1. silver antimony disulfide (AgSbS2) in Pmmm, +2.4% (001) biaxial strain: PET-OMat-S (machine-learned potential) strain energy per atom 4.341 meV/atom, average of the two in-plane principal stresses (tension taken as positive) 1.116 GPa
2. Sn2Ge2Se3Te in Pm: rev-vdW-DF2 lattice constant a 4.631 Å, b-axis length 4.088 Å, c 11.40 Å, D_calc 5.747 g/cm³, mean nearest-neighbour distance 2.687 Å, conventional unit cell angle β 90.06 deg
3. TaW in Cmmm, -3.6% biaxial strain in the (100) plane: PBEsol distance from tantalum to the furthest atom in its first coordination sphere 2.762 Å, lattice strain perpendicular to the (100) planes 3.857 %
4. paraelectric hexagonal YMnO3 in P63/mmc, +1% biaxial strain in the (10-10) plane: PBE mean atomic volume 13 Å³ per atom; vs experiment: unstrained YMnO3 (P63cm): volume = 12.37 Å³/atom (180 K, diffraction)
5. bismuth tellurium chloride (BiTeCl), freestanding sheet, ε = +1.6% along the shortest lattice translation, zero transverse strain: PBEsol strain energy per atom 0.834 meV/atom, 2D uniaxial stress σ (positive in tension) 0.479 N/m
6. TiWSi4 in F222: PBEsol lattice constant a 4.654 Å, b-axis length 8.202 Å, c 8.537 Å, D_calc 7.012 g/cm³, mean nearest-neighbour distance 2.506 Å
7. HfZrO4 in Pmmn, +3% uniaxial strain along [010]: PBEsol strain energy per atom 7.326 meV/atom, uniaxial tensile stress (negative in compression) 6.952 GPa
8. MgCd3Zn2O6 in Cm, -0.8% (001) biaxial strain: PBE mean atomic volume 14 Å³ per atom
9. Ca2Cr2Rh3C4 in Fmmm: PBE lattice constant a 5.292 Å, b-axis length 9.868 Å, c 10.59 Å
10. rock-salt LaS in Fm-3m: LDA elastic constant C44 22.72 GPa, Poisson's ratio ν_H in the Hill approximation 0.299, longitudinal acoustic velocity (polycrystalline average) 5.120 km s⁻¹, transverse acoustic velocity v_T in polycrystalline form 2.740 km s⁻¹, Debye temperature Θ_D from the average sound velocity 315.8 K; vs experiment: Debye temperature = 276 K (NaCl type, calorimetric, from specific heat at helium temperatures)
11. IrCo3 in Cmmm, -1.5% biaxial strain in the (001) plane: SevenNet-l3i5 (machine-learned potential) mean atomic volume 11 Å³ per atom
12. MnFeBi in P-62m: r2SCAN density of states within about 0.2 eV of the Fermi energy 0.633 states/eV per atom, spin polarisation of the electronic states near the Fermi level -29.27 %, maximum atom-resolved spin moment 3.916 Bohr magnetons
13. Cu6SnGe in Pmm2, under uniaxial strain of +1.6% in the [010] direction: PET-MAD-S 1.6 (machine-learned potential) mean atomic volume 13 Å³ per atom
14. Li3Cu3PAs in P3m1, uniaxial strain ∥ [1-100]: +2%, transverse dimensions constant: PBEsol density of states within about 0.2 eV of the Fermi energy 0.059 states/eV per atom, strain energy per atom 1.571 meV/atom, uniaxial tensile stress (negative in compression) 1.764 GPa
15. Ru2P in P-62m: r2SCAN (remark: doubtful: it includes the strain energy of another functional's geometry) formation energy from the elements -0.4 eV per atom
16. MgMnF4 in Cmmm, under uniaxial strain of +3% in the [010] direction: PET-OMat-S (machine-learned potential) strain energy per atom 4.815 meV/atom, uniaxial tensile stress (negative in compression) 3.999 GPa